- Bi3ScSe6 (P21/m): r²SCAN+rVV10 atomic volume 27.4 Å³/atom
- Sn2Te3 (R-3m): r²SCAN+rVV10 phonon mean free path at 50% cumulative lattice thermal conductivity at 300 K (BTE, r2SCAN) 13.9 nm, four-phonon scattering fraction for heat-carrying modes at 300 K from the Boltzmann transport equation with r2SCAN 8.2 %
- Y3IrAl3Ge2 (P-62m): DFT (r2SCAN) bulk modulus B0 103 GPa
- Ba3Nb16O23 (Cmmm): r²SCAN, Reuss's bound at 300 K Reuss bulk modulus KR at 300 K (r2SCAN) 183.9 GPa
- Mo6FeNi3N2 (P21): DFT (r2SCAN) bulk modulus B0 279 GPa
- alpha-Ga2O3: r²SCANh static k value 13.7 [experimental value: Ga2O3 (alpha, corundum, R-3c): static permittivity 18.01 (film, along c, 300 K, infrared ellipsometry with LST relation)]
- MnGe2Te4 (R-3m): DFT (r2SCAN) mass per unit volume 6.01 g/cc, decomposition energy ΔEd (compound minus competing phases) 11 meV atom⁻¹, cohesive energy 3.06 eV atom⁻¹, N(EF) 0.33 per eV per atom
- Ti5TaC6 (C2/m), (131) surface: DFT (r2SCAN) specific surface energy 1.71 J/m²
- Zr3O3N2 (Cmcm): HSE06+D3 calculated smallest direct band-gap energy Eg,dir 4.53 eV, mass per unit volume 5.18 g/cc
- rhombohedral BaTiO3: hybrid DFT (HSE06) calculated smallest direct band-gap energy Eg,dir 4.33 eV [experimental value: BaTiO3 (tetragonal, P4mm): smallest direct gap 3.05 eV (single crystal, 298 K, from k^2 extrapolation, optical absorption edge)]
- HfZrTi2P2 (I4mm): the bands' velocities (r²SCAN, with PBEsol's spin-orbit correction) Drude plasma energy at the r2SCAN level, with any correction for the spin-orbit interaction 3.65 eV
- TiMoB2 (Amm2): DFT (r2SCAN) calculated electronic band gap 0.00 eV
- Cd3Se2S (Cc): strained cells' levels (r²SCAN, without spin-orbit coupling) deformation potential constant for holes 1.7 eV
- CaAg3Ge (P4/nmm): r²SCAN+rVV10 spin polarization P of the electric current (P < 0 for minority spin) 0.00 %, √⟨v_F²⟩ 6.15 10⁵ m/s, lowest intraband plasma frequency over all polarization directions 3.57 eV, product of bulk resistivity and electron mean free path 18.6 10⁻¹⁶ Ω m², best-axis ρλ product 11.9 10⁻¹⁶ Ω m², highest ρλ among the transport axes 25.9 10⁻¹⁶ Ω m²
- Ni3(O2)4 (R-3): DFT (r2SCAN) bulk modulus B0 145 GPa
- Mg4ZnO5 (C2/m): AMSET (on r²SCAN's bands) electron mobility in the photodiode 176.8 cm2/V·s, photodiode hole mobility μh 15.9 cm2/V·s